First-principles data

[DFT-LDA] yttrium silver fluoride (Y2AgF8) (C2/m, No. 12): cell volume per atom = 13.5 Å³ per atom
[r²SCAN] mercury(II) molybdate (C2/c, No. 15), uniaxial [100] strain of +0.8%: theoretical VBM–CBM gap = 2.52 eV
[HSE] barium strontium calcium telluride (BaSr2CaTe4) (P2/m, No. 10), (100) in-plane biaxial strain of -0.5%: theoretical VBM–CBM gap = 2.35 eV
[r²SCAN] SrMg2As2 (P-3m1), on the lattice of SrMg2P2: theoretical VBM–CBM gap = 1.66 eV
[r2SCAN+D3(BJ)] francium lanthanum fluoride (Fr3LaF6) (I4/m, No. 87): direction-averaged optical dielectric constant = 2.264, orientationally averaged refractive index in the long-wavelength limit = 1.505, n_e − n_o = 0.015
[PET-OMat-S (machine-learned potential)] Al3B2As5 (Imm2): incompressibility = 81 GPa
[PET-MAD-S 1.6 (machine-learned potential)] CuAl2-type Ta2Ni, (001) in-plane biaxial strain of -1.5% (remark: without LO-TO splitting): highest Γ-point phonon frequency = 314 cm⁻¹
[r²SCAN] intermetallic CoRu7 (Fm-3m, No. 225): electronic DOS in a window of about ±0.2 eV centered on the Fermi energy = 0.951 states/eV per atom, shear modulus (VRH average) = 209.7 GPa, Young's modulus E in the Hill approximation = 517.7 GPa, C11 = 526.7 GPa, C12 = 223.8 GPa, C44 = 260.8 GPa
[HSE] BaZrAs2O8 (C2/m, No. 12): length of lattice vector a = 8.758 angstrom, unit-cell edge length b = 5.580 angstrom, lattice constant c = 8.007 angstrom, crystallographic density D_x = 4.302 g/cm3, average distance from each atom to its closest neighbor = 1.795 angstrom, β (conventional cell) = 92.56 deg
[r²SCAN] full-Heusler Co2FeAl, ε = -3.6% along [001], all other strain components zero: electronic DOS in a window of about ±0.2 eV centered on the Fermi energy = 0.228 states/eV per atom, Fermi velocity averaged over the Fermi surface = 7.012 10⁵ m/s, spin polarisation near the Fermi level = 60.85 %, maximum site-projected spin moment = 2.917 μ_B, E_strained − E_unstrained = 14.83 meV per atom, axial stress under uniaxial loading (tensile positive) = -12.53 GPa [observed: CoFe0.5Al0.5 (Pm-3m): ordered moment 2.68 μB (film, 10 nm, for Fe, 300 K, XMCD sum rules)]
[GGA-PBEsol] Ba2Ir2CuRhB4 (C222, No. 21): Debye temperature (elastic) = 316.6 K
[HSE] AcAgOSe (P4/nmm, No. 129): lowest ω_opt(Γ) (< 0 if imaginary) = 42.92 cm⁻¹